Ac2 Ni1 O6 Pd1 (R-3, no. 148) was studied in PBE+U, where its magnetization M equals 0.00 μB/atom.

Within rev-vdW-DF2, NHS2F6 (Imm2) is found to have a magnetization M of 0.00 μB/atom.

BaMgH4 (Cmcm) was studied in r²SCAN, where its magnetization M equals 0.00 μB/atom.

Ra1 Se3 Zr1 (Pm-3m, no. 221) was studied in r2SCAN+rVV10, where its magnetization M equals 0.00 μB/atom.

Li1 Mn1 N1 (P4/nmm, no. 129) was studied in r2SCAN+rVV10, where its magnetization M equals 0.00 μB/atom.

Within r2SCAN+rVV10, Li2HPO4·2H2O (P1) is found to have a magnetization M of 0.00 μB/atom.

Within r2SCAN+rVV10, Li2MnO2 (P1) is found to have a magnetization M of 0.00 μB/atom.

MnCr2O8 (P-1) was studied in r2SCAN+U, where its magnetization M equals 0.00 μB/atom.

Ag1 Li2 Mn1 P2 (P4_2/mcm, no. 132) was studied in r²SCAN, where its magnetization M equals 0.00 μB/atom.

Cr1 F6 K2 Mg1 (P4/mmm, no. 123) was studied in r2SCAN+U, where its magnetization M equals 0.00 μB/atom.

NaTiF4 (Cmmm) was studied in r²SCAN (remark: the magnetic order is undecided), where its magnetization M equals 0.17 μB/atom.

Within r²SCAN, Ga1 Gd1 O6 U1 (P2_1, no. 4) is found to have a magnetization M of 0.00 μB/atom.

Within r2SCAN+rVV10, Hg2GeF6 (C2/m) is found to have a magnetization M of 0.00 μB/atom.

Cs2HfI6 (Fm-3m) was studied in r²SCAN, where its magnetization M equals 0.00 μB/atom.

Ni7 Ti6 (R-3m, no. 166) was studied in r²SCAN, where its magnetization M equals 0.00 μB/atom.

Within r²SCAN, Ni2 S1 Se3 (P2/m, no. 10) is found to have a magnetization M of 0.00 μB/atom.

Na2 Si1 Te4 Zn1 (I-4, no. 82) was studied in HSEsol, where its magnetization M equals 0.00 μB/atom.

C2 F5 Si1 (P-1, no. 2) was studied in r2SCAN+rVV10, where its magnetization M equals 0.00 μB/atom.

Within r2SCAN+U+rVV10, K2VO3 (Cmcm) (remark: the magnetic order is undecided) is found to have a magnetization M of 0.17 μB/atom.

Within r²SCAN, Mn5CoGa2 (Pmm2) is found to have a magnetization M of 0.62 μB/atom.

double perovskite Ba2NiOsO6 was studied in r²SCAN, where its magnetization M equals 0.40 μB/atom. In the lab, Ba2NiOsO6 (P-3m1) shows a saturation moment per atom of 0.071 μB (powder, 5 K, SQUID isothermal magnetization).

Within optB86b-vdW, PbO2 (P42/nmc) is found to have a magnetization M of 0.00 μB/atom.

Within HSE, Ba2 Lu1 Nb1 O6 (I4/m, no. 87) is found to have a magnetization M of 0.00 μB/atom.

Within GGA-PBE, Cs1 I1 O3 (R3m, no. 160) is found to have a magnetization M of 0.00 μB/atom.

Au1 N1 Sr1 (C2/m, no. 12) was studied in r²SCAN, where its magnetization M equals 0.00 μB/atom.

CsPt3Bi (Cmcm) was studied in r²SCAN, where its magnetization M equals 0.00 μB/atom.

Lu1 O6 Pb2 Sb1 (R-3, no. 148) was studied in r²SCAN, where its magnetization M equals 0.00 μB/atom.

Ba4 Co1 O5 (P4/nmm, no. 129) was studied in r2SCAN+U, where its magnetization M equals 0.30 μB/atom.

Re2 Ta1 (I4/mmm, no. 139) was studied in GGA-PBE, where its magnetization M equals 0.00 μB/atom.

Within r²SCAN, Sc7Cl12 (R3) is found to have a magnetization M of 0.00 μB/atom.

Within r2SCANh, matlockite PbClF is found to have a magnetization M of 0.00 μB/atom.

H7 Sc1 V2 (P4/nmm, no. 129) was studied in r²SCAN, where its magnetization M equals 0.00 μB/atom.